DFT results

According to HISS, hexagonal Hf4ZnO2S in P-6m2 has a computed band gap Eg of 0.00 eV.

According to HSE06, K2PdPt2Te4 in Fmmm (remark: doubtful: the cell and its end members may not have kept one structure) has a mixing energy relative to K2Pt3Te4 and K2Pd3Te4 in the Fmmm structure of -0.266 meV per atom.

At the MACE-MPA-0 (machine-learned potential) level, orthorhombic SrMg2Zr2O7 in Imm2 (remark: without LO-TO splitting) shows a maximum zone-center phonon frequency (no LO-TO splitting) of 711 cm-1.

At the HSE06 level, tetragonal Ba5In in P4/mmm shows an enthalpy of formation of -0.15 eV per atom.

At the r2SCAN level, half-Heusler TiPtGe in F-43m shows a computed band gap Eg of 1.10 eV.

At the r2SCAN level, CsTaTeO6 in P312 shows an atomic volume of 18.3 Å³/atom.

At the PBEsol level, Cu3PS4 in Pmn21 (remark: without LO-TO splitting) shows a maximum zone-center phonon frequency (no LO-TO splitting) of 491 cm-1. In experiments on it, the highest zone-centre phonon is 539 cm⁻¹ (298 K, A' mode, IR and Raman).

According to r2SCAN, L12 Pt3Al (-3.6% biaxial strain in the (001) plane) has a lowest zone-center optical phonon frequency (negative if imaginary) of 97.79 cm-1.

According to r2SCAN, orthorhombic InAlB2Sb2P2 in Pmm2 (remark: doubtful: the cell and its end members may not have kept one structure) has a mixing energy relative to InAlB2P4 and InAlB2Sb4 in the Pmm2 structure of 58.77 meV per atom.

According to rVV10, rhombohedral SnBi2Te4 in R-3m has an atomic volume of 35.5 Å³/atom.

According to PET-OMat-S (machine-learned potential), hexagonal LiCdSb in P63mc (remark: without LO-TO splitting) has a maximum zone-center phonon frequency (no LO-TO splitting) of 219 cm-1.

According to r2SCAN, trigonal B2Al4P5As in P3m1 has an atomic volume of 18.0 Å³/atom.

At the PBEsol level, BeZn4S4Se in R3m shows an elastic Debye temperature θD of 361.1 K.

At the SevenNet-l3i5+D3(BJ) (machine-learned potential) level, trigonal Ba3In3Ge2SbO14 in P321 shows an elastic stiffness coefficient c44 of 23.76 GPa, a Poisson's ratio from the Hill-averaged bulk and shear moduli of 0.420, a polycrystalline P-wave velocity of 4.271 km s⁻¹, a vt (polycrystal) of 1.584 km s⁻¹ and an elastic Debye temperature θD of 211.2 K.

According to HSE06, MgIn2PbCl6 in R3 has an enthalpy of formation of -1.29 eV per atom.

At the PBEsol level, orthorhombic ScInO3 in Pna21 shows a static dielectric constant of 19.3.

At the PET-OMat-S (machine-learned potential) level, orthorhombic SiC in Imm2 (+1.6% biaxial strain in the (100) plane) shows an atomic volume of 11.3 Å³/atom. Experimentally, unstrained SiC (R3m) has a volume of 10.36 Å³/atom (diffraction).

According to HSE06+D3(BJ), monoclinic V2S5 in P21/m (-0.5% biaxial strain in the (001) plane) has a computed band gap Eg of 0.41 eV.

According to LDA, orthorhombic PbSnSeTe in Amm2 (+2% biaxial strain in the (010) plane, other dimensions held) has a strain energy per atom of 5.871 meV per atom and an avg. in-plane stress (+ = tension) of 1.577 GPa.

According to SG4, LiCuS in P-6m2 has a lowest zone-center optical phonon frequency (negative if imaginary) of 129.8 cm-1.

At the r2SCAN+rVV10 level, InSbO3 in R3m (at 6 GPa) shows an atomic volume of 14.5 Å³/atom.

At the GLLB-SC level, CaHgZnS3 in P3m1 shows a hole effective mass (harmonic mean over directions) of 0.581 mₑ.

At the optB86b-vdW level, Cd3Pt4Li in I4/mmm shows a DOS within ~0.2 eV of EF of 0.313 states/eV per atom.

According to r2SCAN, TaV2MoO6 in R3 (at 2.5 GPa) (remark: doubtful) has a lowest zone-center optical phonon frequency (negative if imaginary) of 148.3 cm-1.

At the HSE06 level, LiRhTe2 in R-3m shows a computed minimum vertical band gap of 1.382 eV.

According to HSE06+D3(BJ), monoclinic ZrTiTe4 in P2/m (-1.2% biaxial strain in the (100) plane) has a strain energy per atom of 2.855 meV per atom and an avg. in-plane stress (+ = tension) of -1.462 GPa.

According to PBEsol, trigonal Ge2Sn4Se5Te in P3m1 (-1% biaxial strain in the (11-20) plane) has a lowest zone-center optical phonon frequency (negative if imaginary) of 22.50 cm-1.

According to PET-OMat-S (machine-learned potential), tetragonal CaCuGaAl2 in I4mm (remark: without LO-TO splitting) has a maximum zone-center phonon frequency (no LO-TO splitting) of 286 cm-1.

According to PBEsol, orthorhombic MoNi in Pmma (on the lattice of MoRh) has a DOS within ~0.2 eV of EF of 1.038 states/eV per atom.

According to SevenNet-l3i5 (machine-learned potential), rhombohedral CdZn3O4 in R3m (-1.6% biaxial strain in the (11-20) plane) has a strain energy per atom of 3.881 meV per atom and an avg. in-plane stress (+ = tension) of -2.843 GPa.

At the PBEsol level, CoCuIn3 in P3m1 (+1% biaxial strain in the (11-20) plane) shows an atomic volume of 18.0 Å³/atom.

According to rVV10, trigonal Ge2SnS2Se4 in P3m1 (remark: doubtful: differences from other cells or methods may come from unequal k-meshes, smearings or other settings) has a lowest zone-center optical phonon frequency (negative if imaginary) of 19.85 cm-1.